Simulation summary

crystal; space group; method; remark; result; measured
SnP3 (tin triphosphide); R-3m, No. 166; GGA-PBEsol; -; net spin moment 0.00 Bohr magnetons per atom; -
BaPt2Sn2; P21/m; Eliashberg theory (on r2SCAN's linear response, with PBEsol's spin-orbit correction); -; "product λ⟨ω²⟩ of EPC constant and mean square phonon frequency 46.2 meV²; r2SCAN logarithmically averaged phonon energy ħω_log, with the spin-orbit coupling correction if any 7.7 meV"; -
ScCu2; P6/mmm; r²SCAN; -; ΔH_f -0.19 eV atom⁻¹; -
BaMgF4 (barium magnesium tetrafluoride); Cmc2_1, No. 36; r2SCAN, harmonic; -; "r2SCAN frequency of the lowest optical mode at Γ (negative values denote imaginary frequencies) 55 cm^-1; highest zone-centre mode frequency from r²SCAN, neglecting LO–TO splitting 515 cm^-1; lowest cell-doubling phonon frequency (r2SCAN, negative if imaginary) 31 cm^-1; r²SCAN minimum phonon frequency (negative if imaginary, otherwise set to 0) 0 cm^-1; highest lattice vibrational frequency from the r2SCAN meta-GGA 569 cm^-1; mode-averaged phonon frequency ω_avg from the r2SCAN meta-GGA 252 cm^-1"; -
Ba2Pt3; Cmce; the Boltzmann equation for a metal (on r2SCAN's electron-phonon coupling, with PBEsol's spin-orbit correction); -; "r2SCAN electron mean free path at 300 K, including any spin-orbit correction 11.6 nm; phonon contribution to the electrical resistivity at 300 K 40.70 micro-ohm cm; r2SCAN resistivity of a square wire of width 8 nm at 300 K, including any spin-orbit correction 45.9 micro-ohm cm; τ_Drude (300 K, r2SCAN, SOC-corrected where applicable) 25.1 fs; resistivity along the most resistive direction divided by that along the least resistive (r²SCAN, any spin-orbit correction included) 5.29; ρ_ph(300 K) along the best-conducting direction (r2SCAN, SOC-corrected where applicable) 23.76 micro-ohm cm"; -
Mg7Ga; P4/mmm; r2SCAN+rVV10; -; average volume per atom 21.4 A^3/atom; -
Ca3ZnO4(0001); P6_3mc, No. 186; r²SCAN; -; surface energy γ 0.72 J/m^2; -
pyrite-type tin(IV) oxide; -; HSE; -; computed band gap E_g 2.68 eV; SnO2 (P42/mnm): band gap = 3.6 eV (bulk)
M'-thulium orthotantalate; -; HSE; 4f levels left out; computed band gap E_g 5.70 eV; -
ordered Mg0.5Zn0.5Ga; Pnma, No. 62; r²SCAN; -; computed band gap E_g 0.00 eV; -
CoO2 (cobalt(IV) oxide); C2/m, No. 12; r2SCAN+U; -; average volume per atom 10.5 A^3/atom; CoO2 (Cm): volume = 10.12 Å³/atom (diffraction)
Cu2CdGeTe2S2; C2, No. 5; r2SCAN's bands fitted to HSE06's (with spin-orbit coupling); -; energy gap E_g of the band structure used, at the HSE06+SOC level 0.97 eV; -